Simulation summary

MnTl12 (Im-3, No. 204) was studied in DFT-PBEsol, where its ρ equals 11.66 g/cm^3, its mean nearest-neighbour distance equals 3.205 Å, its lattice constant a equals 8.938 Å and its ⟨dNN⟩ (Tl site, 11-fold coordination) equals 3.341 Å.
Within DFT-PBEsol, InGaAl3Sb5 (Imm2) is found to have a ΔHf of -0.1 eV/atom.
Within DFT-PBEsol, Cu2PS4 (I-42m, No. 121) (+2.4% (001) biaxial strain) is found to have a frequency of the lowest Γ-point optical mode (negative values denote imaginary frequencies) of 92.67 cm^-1.
MgZn5O6 (P-3m1, No. 164) (under uniaxial strain of +1% in the [0001] direction, other dimensions fixed) was studied in DFT (r2SCAN), where its mean nearest-neighbour distance equals 2.132 Å, its shortest O nearest-neighbour distance equals 2.110 Å and its maximum first-shell bond length around oxygen equals 2.148 Å.
Within PET-MAD-S 1.6+D3(BJ) (machine-learned potential), AuSbS2 (Cm, No. 8) is found to have a VRH shear modulus G of 18.85 GPa, an aggregate Young's modulus Y (VRH) of 49.03 GPa and a Poisson's ratio (Voigt–Reuss–Hill average) of 0.300.
YAlO3 (R-3) was studied in hybrid DFT (HSE06), where its computed Eg^dir equals 6.508 eV.
K2SrSnTe4 (I-42m) was studied in MS1, where its computed Eg^dir equals 1.408 eV.
Experiment gives FePt3 (Pm-3m) a volume of 14.42 Å³/atom (diffraction). Within rVV10, FePt3 (P4/mmm, No. 123) is found to have a cell volume per atom of 15 Å³ per atom.
Within PET-OMAD-S (machine-learned potential), Hg5Cu (P4/mmm, No. 123) is found to have a ΔHf of 0.1 eV/atom.
Within DFT-PBEsol, CuInAu2Sn2 (R3m, No. 160) is found to have a directionally averaged bare plasma frequency of 6.382 eV, a basal-plane Drude plasma energy ħω_p of 6.474 eV, an intraband plasma frequency ωp (E ∥ c) of 6.194 eV, a direction-averaged resistivity scaling figure of merit (ρ0λ) of 12.79 10⁻¹⁶ Ω m², a resistivity–mean free path product in the basal plane of 12.44 10⁻¹⁶ Ω m² and a ρ × λ parallel to the c axis of 13.55 10⁻¹⁶ Ω m².
Within hybrid DFT (HSE06), TiSi3C4 (Pmm2, No. 25) is found to have a computed bandgap of 2.2 eV.
MgB2GeO6 (R-3, No. 148) was studied in HISS+SOC, where its computed bandgap equals 7.6 eV.
Ga2Al5N7 (R3m, No. 160) was studied in revTPSS, where its computed bandgap equals 2.6 eV.
In the lab, La3NbO7 (phase not stated) shows a band gap of 3.9 eV (powder). La3NbO7 (Cmcm, No. 63) was studied in B3LYP, where its computed bandgap equals 4.8 eV.
CsNaBr2 (R-3m, No. 166) (pressurized to 3 GPa) was studied in DFT-PBEsol, where its cell volume per atom equals 30 Å³ per atom.
Within DFT (r2SCAN), Sr4ZrPb3O12 (P-1, No. 2) is found to have a Γ-point frequency of the computational cell's topmost phonon branch of 690.8 cm^-1 and a ΔH_mix relative to SrZrO3 (Pnma) and SrPbO3 (Pnma) of 1.323 meV atom⁻¹.
Within hybrid DFT (HSE06), HgZn3Se4 (P3m1, No. 156) (keeping the HgZn3S4 lattice) is found to have a computed Eg^dir of 1.656 eV.
Within DFT-PBEsol, Nb3Cu (Pm-3n, No. 223) (remark: without LO-TO splitting) is found to have a highest optical phonon frequency at Γ of 244 cm^-1.
Pb4S3Se (R3m) was studied in DFT (r2SCAN), where its ρ equals 7.009 g/cm^3, its mean nearest-neighbour distance equals 2.736 Å, its lattice constant a equals 5.078 Å, its lattice constant c equals 31.95 Å and its ⟨dNN⟩ (Pb site, 4-fold coordination) equals 2.884 Å.
Be2Zn3SSe4 (R3m, No. 160) (pressurized to 6 GPa) was studied in DFT (LDA), where its cell volume per atom equals 18 Å³ per atom.
Within DFT (r2SCAN), CsF3 (R-3m, No. 166) (remark: doubtful) is found to have an electron effective mass m* of 2.24 m_e.
Ga4Al4NAs7 (R3m) was studied in hybrid DFT (HSE06), where its computed bandgap equals 0.0 eV.
Al3P2As (P-4m2, No. 115) (pressurized to 1 GPa) was studied in hybrid DFT (HSE06), where its computed Eg^dir equals 2.104 eV.
CdInGaSiO6 (R3, No. 146) was studied in hybrid DFT (HSE06), where its ρ equals 6.549 g/cm^3, its mean nearest-neighbour distance equals 1.885 Å, its lattice constant a equals 5.093 Å, its lattice constant c equals 14.26 Å, its mean interatomic distance between indium and its 6 nearest neighbouring atoms equals 2.192 Å and its mean interatomic distance between gallium and its 6 nearest neighbouring atoms equals 1.995 Å.